Calculated properties

Hf₂SnSrO₆ [R3] | MACE-MPA-0 (machine-learned potential) | softest optical mode frequency at q = 0 (negative if unstable): 94.24 1/cm
Hg₂PoTe [P4/mmm] | r²SCAN | cell parameter a: 4.371 Å | cell parameter along the c axis: 6.153 Å | density ρ: 10.42 g/cc | average distance from each atom to its closest neighbor: 3.076 Å | shortest Po–neighbor distance in the first coordination shell: 3.076 Å | longest Po bond length in the first coordination shell: 3.091 Å
Ga₄Ir₂Sc [R3̄m] | HSE06 | elastic stiffness c33: 259.9 GPa | elastic stiffness c44: 39.72 GPa | Poisson's ratio νH in the Hill approximation: 0.351 | polycrystalline longitudinal elastic wave velocity vl: 4.654 km/s | transverse elastic wave velocity in the polycrystal: 2.230 km/s | Debye temperature derived from elastic moduli: 296.1 K
alpha-MoB2 [P6/mmm] | optB88-vdW | density of states within about 0.2 eV of the Fermi energy: 0.522 states/eV per atom | avg. Fermi velocity vF: 6.171 10⁵ m/s
enargite-type Cu₃PSe₄, ε_biax = -1% in the (001) plane | PBEsol | V/N: 19.8 Å³ per atom [lab value: unstrained Cu3PSe4 (Pmn21): volume 20.39 Å³/atom (diffraction)]
C10H6As4Te4 [Fmmm] | r2SCAN+D3(BJ) | V/N: 19.4 Å³ per atom
SmSI [R3̄m] | HLE17 | maximum local spin moment: 5.423 Bohr magnetons
Ni₅Si [Pmmn], magnetic ordering: ferromagnetic | r²SCAN (remark: doubtful) | magnetic moment per atom: 0.26 μ_B/atom
Ti₅C₂N₃ [Immm] | v2-sregTM | density of states within about 0.2 eV of the Fermi energy: 0.355 states/eV per atom
GaIn₃PAs₃ [P3m1], ε_biax = -1.5% in the (0001) plane | PBEsol | strain energy: 4.964 meV per atom | average in-plane normal stress (+ tensile, − compressive): -2.027 GPa
alpha-CTa₂, under 7.5 GPa | r²SCAN | cell parameter a: 3.086 Å | cell parameter along the c axis: 4.905 Å | density ρ: 15.35 g/cc | average distance from each atom to its closest neighbor: 2.176 Å | shortest Ta–neighbor distance in the first coordination shell: 2.176 Å | longest Ta bond length in the first coordination shell: 2.176 Å [lab value: CTa2 (P-3m1) at ambient pressure: a = 3.094, c = 4.918 Å, density 15.1 g/cm³ (298 K)]
Li₂SrBaP₂ [P3̄m1] | PBEsol | V/N: 23.0 Å³ per atom
C₈H₁₄O₆Se₂ [P1̄] | HSE06+D3 | density ρ: 2.140 g/cc | average distance from each atom to its closest neighbor: 1.167 Å | cell parameter a: 6.483 Å | length of lattice vector b: 6.760 Å | cell parameter along the c axis: 7.213 Å | average first-shell bond length around the Se site: 1.686 Å
AgTeS₂ [Pmn2₁], (010) biaxial strain, ε∥ = +2%, ε⊥ = 0 | PBEsol (remark: doubtful: the average over energy may be far from the value at the Fermi level itself, and can even change the other way) | density of states within about 0.2 eV of the Fermi energy: 0.235 states/eV per atom
WAs [Cmcm] | AM05 | density of states within about 0.4 eV of the Fermi energy: 0.553 states/eV per atom
alpha-GaAgO₂ [R3̄m], ε_biax = +1.5% in the (0001) plane | r²SCAN | V/N: 12.3 Å³ per atom [lab value: unstrained GaAgO2 (Pna21): volume 13.59 Å³/atom (293 K, diffraction)]
SnHg₃Se₃Te [Amm2] | MACE-MPA-0 (machine-learned potential) | V/N: 26.5 Å³ per atom
In5GaTe8 [I-4] | PBEsol | V/N: 31.7 Å³ per atom
Ni₈Pt₂Mn [C2/m] | HSE06 | magnetic moment per atom: 1.01 μ_B/atom
AgCNS [C2/c], uniaxial strain ∥ [100]: +1.5% | PBEsol | reciprocal of the direction-averaged inverse hole effective mass: 1.068 m₀ | strain energy: -0.008 meV per atom | axial stress under uniaxial loading (tensile positive): 0.033 GPa
Hf5Ru3 [P4/mmm], on the lattice of Ti5Ru3 | PBEsol | calculated band-gap energy: 0.00 eV
SnC2O4 [C2/c], -1% biaxial strain in the (001) plane | vdW-DF-cx | calculated band-gap energy: 2.43 eV
Hf3TiC2Te2 [P-3m1] | LDA (remark: doubtful: it includes the strain energy of another functional's geometry) | formation energy from the elements: -0.92 eV atom⁻¹
spinel Cr₂CdS₄ | MACE-MPA-0 (machine-learned potential) | V/N: 19.6 Å³ per atom [lab value: volume 19.05 Å³/atom (diffraction)]